{"formula": "ordered Zr₀.₇₅Hf₀.₂₅O₂", "sg": "I4̄2m", "xc": "TPSS", "calculated direct gap E_g,dir [eV]": 4.362}
{"formula": "AgO4I", "sg": "I-42m", "case": "+2% biaxial strain in the (001) plane", "xc": "vdW-DF", "remark": "without LO-TO splitting", "maximum zone-center phonon frequency (no LO-TO splitting) [cm-1]": 649}
{"formula": "lithium manganese oxide (LiMnO₂)", "sg": "P1̄", "case": "-4.5% biaxial strain in the (001) plane", "xc": "HSE06 hybrid DFT", "largest local spin magnetic moment μ_spin [μ_B]": 3.672, "experiment": "unstrained LiMnO2 (Pmmn): ordered moment 3.69 μB (for Mn, 11 K, neutron powder diffraction)"}
{"formula": "cubic ZnSe", "xc": "PBE+D3(BJ)", "volume per atom [Å3/atom]": 22.6, "experiment": "volume 22.55 Å³/atom (diffraction)"}
{"formula": "InAl2As3", "sg": "P3m1", "xc": "DFT-LDA", "remark": "without LO-TO splitting", "maximum zone-center phonon frequency (no LO-TO splitting) [cm-1]": 370}
{"formula": "B20 NiSi", "sg": "P2₁3", "xc": "PET-OMAD-S (machine-learned potential)", "lowest optical-branch frequency at the BZ center (negative for an imaginary mode) [cm-1]": 116.9}
{"formula": "ordered W₀.₅Mo₀.₅STe", "sg": "P6̄m2", "xc": "DFT-LDA", "c44 [GPa]": 26.14, "Poisson's ratio (Hill)": 0.225}
{"formula": "InBSb₂", "sg": "P4̄m2", "case": "+1.5% uniaxial strain along [001]", "xc": "PET-OMat-S (machine-learned potential)", "volume per atom [Å3/atom]": 26.5}
{"formula": "wurtzite AlN", "case": "at 3 GPa", "xc": "DFT (PBE)", "volume per atom [Å3/atom]": 10.5, "experiment": "AlN (P63mc) at ambient pressure: volume 10.43 Å³/atom (diffraction)"}
{"formula": "ordered In₀.₅Al₀.₅P₀.₅Sb₀.₅", "sg": "Pmm2", "case": "+1.5% biaxial strain in the (010) plane, other dimensions held", "xc": "r2SCAN meta-GGA", "strain energy E_s [meV atom⁻¹]": 5.450, "mean in-plane stress (negative in compression) [GPa]": 2.080}
{"formula": "cadmium zinc selenide (CdZn₂Se₃)", "sg": "Cm", "case": "Cm order", "xc": "DFT (PBE)", "energy difference ΔE with respect to the Imm2 ordered configuration [meV atom⁻¹]": 8.318}
{"formula": "intermetallic Co₄InBi", "sg": "P6̄m2", "case": "at 6 GPa", "xc": "vdW-DF-cx", "net magnetization [Bohr magnetons per atom]": 0.44}
{"formula": "ordered Si₁.₅Ge₀.₅C", "sg": "Imm2", "xc": "DFT (PBEsol)", "density of states within about 0.2 eV of the Fermi energy [states/eV per atom]": 0.136}
{"formula": "ordered Mg₀.₄Zn₀.₆S", "sg": "R3m", "case": "+3% biaxial strain in the (0001) plane, other dimensions held", "xc": "PET-MAD-S 1.6+D3(BJ) (machine-learned potential)", "strain energy E_s [meV atom⁻¹]": 17.28, "mean in-plane stress (negative in compression) [GPa]": 4.287}
{"formula": "ordered Mg₀.₅Zn₀.₅S₀.₂₅Se₀.₂₅Te₀.₅", "sg": "P4mm", "xc": "rev-vdW-DF2", "ΔE_f [eV/atom]": -0.70}
{"formula": "EuPd2Ge2", "sg": "P4/nmm", "case": "+0.75% biaxial strain in the (110) plane", "xc": "DFT (PBE)", "largest local spin magnetic moment μ_spin [μ_B]": 6.490, "strain energy E_s [meV atom⁻¹]": 0.659, "mean in-plane stress (negative in compression) [GPa]": 0.786}
{"formula": "lanthanum yttrium scandium oxide (LaY₂ScO₆)", "sg": "P3m1", "xc": "LAK", "conduction-band effective mass [m_0]": 1.29}
{"formula": "TaNb3", "sg": "Fm-3m", "case": "+2% biaxial strain in the (001) plane, other dimensions held", "xc": "PET-OMAD-S (machine-learned potential)", "strain energy E_s [meV atom⁻¹]": 13.77, "mean in-plane stress (negative in compression) [GPa]": 6.063}
{"formula": "ordered SnS₁.₇₅Se₀.₂₅", "sg": "R3m", "xc": "DFT (PBEsol)", "calculated energy gap [eV]": 0.85}
{"formula": "ordered In₀.₅Ga₀.₅AlSe₃", "sg": "R3", "case": "+1.2% biaxial strain in the (0001) plane", "xc": "DFT (PBE)", "strain energy E_s [meV atom⁻¹]": 2.662, "mean in-plane stress (negative in compression) [GPa]": 1.605}
{"formula": "cobalt nickel titanium oxide (CoNiTi₂O₆)", "sg": "R3", "case": "+1.5% uniaxial strain along [0001]", "xc": "DFT (PBEsol)", "net magnetization [Bohr magnetons per atom]": 0.50}
{"formula": "MgZnO2", "sg": "P-6m2", "xc": "rigid-ion Morse (force field)", "lowest optical-branch frequency at the BZ center (negative for an imaginary mode) [cm-1]": 221.3}
{"formula": "cubic BaZrO3", "sg": "Pm-3m", "case": "at 3 GPa", "xc": "DFT (PBE)", "remark": "doubtful", "hole effective mass m_h* harmonically averaged over directions [m_0]": 1.196}
{"formula": "zirconium platinum sulfide (ZrPtS₄)", "sg": "P2/m", "case": "-1.5% uniaxial strain along [010]", "xc": "vdW-DF-C09", "calculated energy gap [eV]": 0.53}
{"formula": "LaHfNO2", "sg": "Pmma", "case": "on the lattice of LaTiNO2", "xc": "RPBE", "calculated direct gap E_g,dir [eV]": 1.348, "experiment": "unstrained LaHfNO2 (Pnma): band gap 3.35 eV"}
{"formula": "ZnGeCSe", "sg": "I212121", "xc": "DFT (PBEsol)", "volume per atom [Å3/atom]": 16.6}
{"formula": "Ge3Si3N8", "sg": "Pm", "xc": "DFT-LDA", "remark": "doubtful: it includes the strain energy of another functional's geometry", "ΔE_f [eV/atom]": -0.84}
{"formula": "ordered Al₀.₅Ga₁.₅NSb", "sg": "Cm", "xc": "DFT (PBEsol)", "volume per atom [Å3/atom]": 18.0}
{"formula": "Sn3SeTe2", "sg": "I4/mmm", "case": "+5.4% shear strain between [001] and [100]", "xc": "revPBE", "calculated energy gap [eV]": 0.00}
{"formula": "Ruddlesden-Popper Ba2SnO4", "sg": "I4/mmm", "xc": "DFT (PBEsol)", "lowest optical-branch frequency at the BZ center (negative for an imaginary mode) [cm-1]": 90.01}
{"formula": "CsCl-type AgGd", "xc": "PET-OMat-S (machine-learned potential)", "volume per atom [Å3/atom]": 25.0, "experiment": "volume 24.37 Å³/atom (diffraction)"}
{"formula": "NiPtGeSi", "sg": "P2₁/m", "xc": "PET-OMat-S (machine-learned potential)", "lowest optical-branch frequency at the BZ center (negative for an imaginary mode) [cm-1]": 77.36}